{"compound": "Hf6CsSi6Sb4Te2", "space_group": "No. 139", "system": "(001) surface plane", "method": "r2SCAN+rVV10", "surface energy [J m⁻²]": 0.33}
{"compound": "NaNi2Ge2 (sodium nickel germanide)", "space_group": "No. 121", "system": "(001) surface plane, spin-paired calculation", "method": "r2SCAN", "WF [eV]": 3.42}
{"compound": "CsSc2PaS4 (cesium scandium protactinium sulfide)", "space_group": "No. 194", "method": "r2SCAN", "modulus of elasticity in shear [GPa]": 44, "E-modulus [GPa]": 111}
{"compound": "GaAlTe3", "space_group": "Cc", "method": "r2SCAN+rVV10", "calculated band gap E_g [eV]": 0.99}
{"compound": "LiCu2SbS4", "space_group": "I-42m", "method": "HSE06+D3", "V/N [Å³/atom]": 19.2}
{"compound": "Co-Ni-Pd compound Co3Ni2Pd", "space_group": "No. 12", "method": "r2SCAN", "magnetic moment per atom [μ_B/atom]": 1.24}
{"compound": "Hf-Pb-Bi compound HfPbBi", "space_group": "No. 70", "method": "r2SCAN", "formation enthalpy [eV/atom]": -0.10}
{"compound": "LiNbO2", "space_group": "P63/mmc", "method": "r2SCAN", "V/N [Å³/atom]": 9.5, "observed": "volume = 9.66 Å³/atom (diffraction)"}
{"compound": "YTlTeSe", "space_group": "No. 11", "method": "r2SCAN+rVV10", "formation enthalpy [eV/atom]": -1.43}
{"compound": "Laves phase Ni3Ti2Si", "method": "r2SCAN", "average energy of a set of vacancies [eV]": 1.95}
{"compound": "CdI2-type GeS2", "system": "scheme: MBD-FI, parts: layers", "method": "the tool for HSE06 with many-body dispersion", "exfoliation energy (HSE06, no vdW correction) [meV Å⁻²]": -4.5}
{"compound": "Hf5W3O19 (hafnium tungsten oxide)", "space_group": "No. 2", "method": "r2SCAN", "bulk modulus [GPa]": 180}
{"compound": "Ta-Ni-Pb compound TaNi4Pb", "space_group": "No. 129", "system": "(001) surface plane", "method": "r2SCAN", "r²SCAN adsorption energy of H [eV]": -0.28, "r²SCAN adsorption energy of S [eV]": 0.77, "difference in adsorption energies (H minus S) at the r²SCAN level [eV]": -1.06}
{"compound": "Hf3N4 (hafnium nitride)", "space_group": "No. 55", "method": "r2SCAN", "crystal density [g/cm^3]": 11.81, "cohesive energy (E_coh) [eV/atom]": 7.30, "observed": "Hf3N4 (cubic (c-Hf3N4), I-43d): density = 13.06 g/cm³"}
{"compound": "MnP-type NiSi", "system": "(012) surface plane, spin-paired calculation", "method": "PBEsol", "surface energy [J m⁻²]": 1.97}
{"compound": "Na4Ga3Ge3O12BH4 sodalite", "method": "r2SCAN", "V/N [Å³/atom]": 13.9}